InAgO (space group Cmme) | SevenNet-l3i5 (machine-learned potential) (remark: doubtful: it relaxed to a cell whose proportions differ from the given one's by over 8%; without LO-TO splitting) | top zone-centre optical mode: 431 cm-1
Cd6Te5Se (space group P31m) | DFT-PBE | mean atomic volume: 35 A^3/atom
SnHfSSe3 (space group Pm) | PBE+D3(BJ) | formation energy: -0.9 eV per atom
VCdCuF6 (space group #163) | PBE+U | formation energy: -2.5 eV per atom
Zn4CdSSe4 (space group #44), [001], [100] shear strain component = +1.2% | DFT-PBEsol | calculated min. direct gap: 1.127 eV
AlFe2Ru3O9 (space group #65) | PET-OMat-S (machine-learned potential) (remark: not the ground state; without LO-TO splitting) | top zone-centre optical mode: 1124 cm-1
Al2FeMn (space group #123), [100] axis strained uniaxially by -0.5% | DFT-PBEsol | calculated energy band gap: 0.0 eV
PbSiO3 (space group Pm-3m) | MACE-MPA-0 (machine-learned potential) | longitudinal sound speed in the polycrystalline material: 5.238 km s⁻¹ | aggregate shear-wave velocity VS: 2.820 km s⁻¹ | Debye characteristic temperature from elastic data: 425.1 K
B2 ruthenium monoaluminide | DFT-PBEsol | C44: 137.3 GPa | VRH Poisson's ratio: 0.277 | longitudinal sound speed in the polycrystalline material: 6.808 km s⁻¹ | aggregate shear-wave velocity VS: 3.783 km s⁻¹ | Debye characteristic temperature from elastic data: 531.1 K; vs lab value: Poisson's ratio 0.28 (polycrystal, experimental column of Table 8)
thorium dodecaboride (space group #225), -1.2% equibiaxial strain in (111) | DFT-PBEsol | calculated energy band gap: 0.0 eV
AlB2-type vanadium diboride (space group #191), -1% equibiaxial strain in (0001) | BLYP | calculated energy band gap: 0.0 eV; vs lab value: unstrained VB2 (P6/mmm): band gap 0 eV (a metal, no gap)
Al2RuScO6 (space group #146) | DFT-PBE | net magnetic moment μ: 0.1 Bohr magnetons per atom
InGa4AlN6 (space group Cm), +2% biaxial strain in the (010) plane | DFT-PBE | calculated min. direct gap: 1.028 eV
CuAu-ordered GaInSb2 | RPBE | mean atomic volume: 34 A^3/atom
Pd7IrGe2Si6 (space group #6) | PET-OMat-S (machine-learned potential) | compression modulus: 144 GPa
MoVNbSc (space group #6), [100] axis strained uniaxially by +1.5% | vdW-DF-cx | calculated energy band gap: 0.0 eV